Computed values

| Formula | Space group | System | Functional | Volume [Å³ per atom] | experimental value |
|---|---|---|---|---|---|
| TlCdInI2Br4 | C2 | - | optB88-vdW | 36.6 | - |
| Zn3CoN | P4/mmm | - | TM | 12.3 | - |
| SbBP2 | P3m1 | - | SCAN | 18.6 | - |
| NbP2 | C2/m | +1% biaxial strain in the (001) plane | DFT (PBEsol) | 15.8 | - |
| wurtzite BAs | - | - | r2SCAN meta-GGA | 13.7 | BAs (F-43m): volume = 13.63 Å³/atom (diffraction) |
| Sn2CSi | C2 | - | PET-MAD-S 1.6 (machine-learned potential) | 20.3 | - |
| CdZn2STe2 | I-4m2 | - | vdW-DF-C09 | 26.5 | - |
| Ru2Cu2Zn3Cd | Fmmm | +1% biaxial strain in the (001) plane | r2SCAN+SOC | 13.9 | - |